hybrid DFT (HSE06) run on Zr2Ti2PbAs in I4mm finished: formation energy from the elements = -0.66 eV atom⁻¹
optB88-vdW run on Rb2Li2PbO4 in C2/m, No. 12 finished: formation energy from the elements = -1.72 eV atom⁻¹
rev-vdW-DF2 run on TaWMo2C4 in Pmm2, No. 25 finished: formation energy from the elements = -0.24 eV atom⁻¹
DFT (r2SCAN) run on LuScSe2 in R3m, No. 160 finished: formation energy from the elements = -1.81 eV atom⁻¹
DFT-LDA run on Pb4CdHgS4Se2 in P1 finished: formation energy from the elements = -0.47 eV atom⁻¹
r2SCAN+SOC run on Ti3In in P4/mmm, No. 123 finished: formation energy from the elements = -0.14 eV atom⁻¹
LAK run on TaZr2TiN2 in Amm2, No. 38 (remark: doubtful: it includes the strain energy of another functional's geometry) finished: formation energy from the elements = -1.19 eV atom⁻¹
DFT-LDA run on AgCd2GaSe4 in I-42m finished: formation energy from the elements = -0.44 eV atom⁻¹
hybrid DFT (HSE06) run on Zn3In3AsP2Te3 in Cm, No. 8 finished: formation energy from the elements = -0.47 eV atom⁻¹
revTPSS run on Ga2SeS in P2/m (remark: doubtful: it includes the strain energy of another functional's geometry) finished: formation energy from the elements = -0.51 eV atom⁻¹
AM05 run on KS in P63/mmc, No. 194 finished: formation energy from the elements = -0.88 eV atom⁻¹ [measured: K2S2 (P-62m): formation enthalpy = -432 kJ/mol, or -1.12 eV/atom (powder, 298.15 K, National Bureau of Standards selected value from evaluated thermochemical measurements)]
hybrid DFT (HSE06) run on Al3Ga2N4P in Imm2, No. 44 finished: formation energy from the elements = -0.86 eV atom⁻¹
DFT-LDA run on Ga3Al2P4Bi in R3m (remark: doubtful: it includes the strain energy of another functional's geometry) finished: formation energy from the elements = -0.34 eV atom⁻¹
DFT-LDA run on MgCdHg2Te4 in I-42m, No. 121 finished: formation energy from the elements = -0.36 eV atom⁻¹
r2SCAN+SOC run on NbTi2C2 in R-3m, No. 166 finished: formation energy from the elements = -0.83 eV atom⁻¹
hybrid DFT (HSE06) run on Ag4Pt2GaGe in P-6m2, No. 187 (remark: doubtful: it includes the strain energy of another functional's geometry) finished: formation energy from the elements = -0.19 eV atom⁻¹
PET-OMAD-S (machine-learned potential) run on AgAlSeTe in I212121, No. 24 finished: formation energy from the elements = -0.41 eV atom⁻¹
DFT-LDA run on Sc6Pd4AlIn in I4/mmm, No. 139 (remark: doubtful: it includes the strain energy of another functional's geometry) finished: formation energy from the elements = -0.75 eV atom⁻¹
MACE-MPA-0 (machine-learned potential) run on HfTa3Pd2Si4 in Cm, No. 8 finished: formation energy from the elements = -0.63 eV atom⁻¹
hybrid DFT (HSE06) run on Ag2Ge4Sb5As in Cm, No. 8 finished: formation energy from the elements = 0.08 eV atom⁻¹
optB88-vdW run on Ti5Ta in P-62m, No. 189 (remark: doubtful: it includes the strain energy of another functional's geometry) finished: formation energy from the elements = 0.05 eV atom⁻¹
hybrid DFT (HSE06) run on ZnZrIrNi in F-43m, No. 216 finished: formation energy from the elements = -0.59 eV atom⁻¹
PET-OMAD-S (machine-learned potential) run on NaMgHgSb in F-43m, No. 216 finished: formation energy from the elements = -0.31 eV atom⁻¹
RPA@PBEsol run on Fe4AlGe3 in Im-3m, No. 229 (remark: doubtful: it includes the strain energy of another functional's geometry) finished: formation energy from the elements = -0.02 eV atom⁻¹